First-principles data

## NiN4H6O4 in C2/m, at 4 GPa
rev-vdW-DF2 results
volume: 8 Å³ per atom

## MnWP$_2$ in P6$_3$/mmc
AM05 results
volume: 13 Å³ per atom

## Sc2PtAl4Si2 in I4/mmm
DFT (r2SCAN) results
volume: 17 Å³ per atom

## PuRu$_3$C in Pm$\bar{3}$m
DFT (LDA) results
volume: 14 Å³ per atom

## AuNi$_8$CuSn$_2$ in P3m1
r2SCAN+rVV10 results
volume: 12 Å³ per atom

## Ru$_6$Cu$_2$IrCo$_6$ in Cm
DFT (r2SCAN) results
remark: not the ground state
volume: 13 Å³ per atom

## Ca3NiMnO6 in R-3c
DFT (r2SCAN) results
remark: not the ground state
volume: 11 Å³ per atom

## R-phase bismuth ferrite
SevenNet-l3i5 (machine-learned potential) results
volume: 13 Å³ per atom
observed: volume 12.40 Å³/atom (10 K, diffraction)

## NbAu2 in Fd-3m
DFT (r2SCAN) results
volume: 18 Å³ per atom
observed: NbAu2 (P6/mmm): volume 16.69 Å³/atom (diffraction)

## silver indium selenide in Amm2
PET-OMat-S (machine-learned potential) results
volume: 29 Å³ per atom
observed: AgInSe2 (I-42d): volume 27.00 Å³/atom (diffraction)

## CoNiIn$_{12}$ in I4/mmm, -0.75% isotropic strain within the (110) plane
DFT-PBEsol results
volume: 22 Å³ per atom

## La$_6$C$_2$InSb in Fm$\bar{3}$m
MACE-MPA-0 (machine-learned potential) results
volume: 27 Å³ per atom

## CuNb13O33 in C2/m, +3% biaxial strain in the (100) plane
DFT-PBEsol results
volume: 15 Å³ per atom
observed: unstrained CuNb13O33 (C2/m): volume 14.04 Å³/atom (294 K, diffraction)

## Nb$_3$CrAl$_2$B$_2$ in P3m1
MS-B86bl results
volume: 14 Å³ per atom

## FeNiAl$_2$ in P4/mmm
SevenNet-0 (machine-learned potential) results
volume: 12 Å³ per atom

## Co$_7$Pd in P$\bar{6}$m2, +0.5% isotropic strain within the (10$\bar{1}$0) plane
DFT-PBEsol results
volume: 11 Å³ per atom

## In3S4 in Cmmm, -3% uniaxial strain along [010]
BEEF-vdW results
volume: 24 Å³ per atom
observed: unstrained In3S4 (Fd-3m): volume 22.02 Å³/atom (diffraction)

## FeGa$_4$Al in I4/mcm, under uniaxial strain of +2% in the [110] direction
MACE-MPA-0 (machine-learned potential) results
volume: 16 Å³ per atom

## Pt$_3$Cu$_4$ in R3m, +2% isotropic strain within the (0001) plane
MEAM (force field) results
volume: 14 Å³ per atom

## C2H9N4O4P in Cc
rVV10 results
remark: doubtful: the cell isn't fully relaxed
volume: 9 Å³ per atom
observed: volume 9.31 Å³/atom (293 K, diffraction)

## HgZnSTe in R3m
optB88-vdW results
volume: 28 Å³ per atom

## CsBe$_4$As$_3$ in P4/mmm
DFT (LDA) results
volume: 18 Å³ per atom

## ScSb$_2$ in P4/nmm
HSEsol results
volume: 24 Å³ per atom

## Rb$_2$KNb$_3$O$_9$ in P3m1
DFT (LDA) results
volume: 13 Å³ per atom

## Xe in Fm-3m, at 4 GPa
r2SCAN+D3(BJ) results
volume: 42 Å³ per atom

## Sc$_2$PdSi$_2$ in C2/m, under uniaxial strain of +2.4% in the [001] direction
PET-OMAD-S (machine-learned potential) results
volume: 17 Å³ per atom

## Cs$_2$BaCd$_2$Te$_4$ in C2/m
DFT-PBEsol results
volume: 40 Å³ per atom

## Ta$_8$Ru$_3$Cu$_5$ in P4mm
DFT (r2SCAN) results
volume: 15 Å³ per atom

## TaRh$_2$Al in P4/mmm, under uniaxial strain of -2% in the [110] direction
DFT (r2SCAN) results
volume: 14 Å³ per atom

## Ca$_4$Al$_2$Ge$_2$AsP in Pm
MACE-MPA-0 (machine-learned potential) results
volume: 24 Å³ per atom

## ZrVN$_2$ in P3m1
PET-OMat-S (machine-learned potential) results
volume: 11 Å³ per atom

## V$_2$W$_2$S$_7$Te in P3m1
rev-vdW-DF2 results
volume: 18 Å³ per atom